Calculated properties

With r2SCAN meta-GGA, we obtain for Ni6ZnGa8 intermetallic (No. 148) a compression modulus of 143 GPa. With the study of a defect (r2SCAN, against HSE06's band edges), we obtain for Os on Pd's site in vysotskite (PdS) (P42/m) a defect formation energy at mid-gap under the most favorable growth conditions of 2.00 eV. With HSE06, as a correction to r2SCAN+rVV10, we obtain for a (001)-oriented surface of cadmium zinc antimonide CdZnSb2 (No. 19) (remark: about 0.3 eV less on a face of like energy) an ionisation energy calculated with HSE06 of 4.41 eV and a depth of the HSE06 conduction band minimum below the vacuum level of 3.94 eV. Calculations on BaGeO3 (P212121) with r2SCAN+rVV10 yield a theoretical band gap E_g of 4.35 eV. Calculations on ReSc23Se24S24 (No. 1) with r2SCAN meta-GGA yield a calculated density of 4.18 g/cm³, a decomposition energy ΔE_d (compound minus competing phases) of 102 meV per atom and a cohesive energy of the solid of 4.84 eV per atom. With HSE06 hybrid DFT, we obtain for Bi4GeTe7 (P-3m1) a theoretical band gap E_g of 0.79 eV. Experimentally, it has a band gap of 0.17 eV (layered, alternating Bi2Te3 quintuple and GeBi2Te4 septuple layers, PbBi4Te7 type, single crystal, 23 K, ARPES). Calculations on Ra2MgP2O8 (No. 14) with r2SCAN meta-GGA yield a calculated density of 5.54 g/cm³, a decomposition energy ΔE_d (compound minus competing phases) of -7 meV per atom and a cohesive energy of the solid of 5.63 eV per atom. Calculations on Hf7MoO16 (P1) with r2SCAN0 (remark: the magnetic order is undecided) yield a net magnetic moment μ of 0.08 μB/atom. Calculations on V3AsN (No. 63) with r2SCAN meta-GGA yield a calculated density of 6.62 g/cm³, a decomposition energy ΔE_d (compound minus competing phases) of 61 meV per atom, a cohesive energy of the solid of 5.19 eV per atom and a DOS(E_F) of 0.60 per eV per atom. Calculations on KCuO2 (Cmcm) with r2SCAN meta-GGA yield an electron polaron level depth (E_CBM − ε_pol) of 0.81 eV, a self-trapping energy of the electron polaron of 0.19 eV and a Cu-centered electron polaron level depth of 0.81 eV. Calculations on the manganese palladium antimonide MnPd5Sb (No. 123) with r2SCAN meta-GGA yield a net magnetic moment μ of 0.65 μB/atom. With r2SCAN meta-GGA, we obtain for AgAuSc2O4 (P-3m1) an atomic volume of 13.8 Å^3/atom. With r2SCAN meta-GGA, we obtain for a (210)-oriented surface of tantalum nickel silicide TaNiSi (No. 62) (no spin) a work function Φ of 4.63 eV. Calculations on the zinc tantalum oxide Zn3Ta2O8 (No. 15) with r2SCAN meta-GGA yield a heat of formation of -2.44 eV per atom. Calculations on Co3Rh intermetallic (No. 187) with r2SCAN meta-GGA yield a heat of formation of 0.05 eV per atom. Calculations on indium on the magnesium site in PdF2-type magnesium fluoride with the study of a defect (r2SCAN, against HSE06's band edges) yield a defect formation energy at mid-gap under the most favorable growth conditions of -0.20 eV.